Benchmark for Cs2WBr6 (Fm-3m)

Volume
- calculated, PBEsol+U: 32.64 Å³/atom
- calculated, MACE-MPA-0 (machine-learned potential): 37.83 Å³/atom
- calculated, r2SCAN+U+rVV10: 33.82 Å³/atom
- calculated, vdW-DF-cx: 33.02 Å³/atom
- calculated, AM05: 34.57 Å³/atom
- calculated, PBEsol: 32.63 Å³/atom
- calculated, PET-OMAD-S (machine-learned potential): 32.59 Å³/atom
- calculated, PET-OMat-S (machine-learned potential): 37.91 Å³/atom
- calculated, r2SCAN: 34.69 Å³/atom
- calculated, r2SCAN+rVV10: 33.61 Å³/atom
- calculated, r2SCAN+D3(BJ)-ATM: 33.53 Å³/atom
- calculated, PBE: 37.6 Å³/atom
- measured: 34.34 Å³/atom (diffraction)

Formation energy
- calculated, vdW-DF-cx: -1.142 eV/atom
- calculated, r2SCAN: -1.352 eV/atom
- calculated, PBEsol: -1.22 eV/atom
- calculated, PBE: -1.213 eV/atom
- calculated, r2SCAN+U+rVV10: -1.351 eV/atom
- calculated, MACE-MPA-0 (machine-learned potential): -1.288 eV/atom
- calculated, AM05: -1.289 eV/atom
- calculated, r2SCAN+rVV10: -1.315 eV/atom
- calculated, PET-OMat-S (machine-learned potential): -1.261 eV/atom
- measured: -1132 kJ/mol, or -1.304 eV/atom (formation enthalpy, single crystal, 298 K)

Lattice constant a
- calculated, r2SCAN: 10.77 Å
- calculated, PBEsol: 10.55 Å
- measured: 10.733 Å (diffraction)
- measured: 10.7 Å (cubic)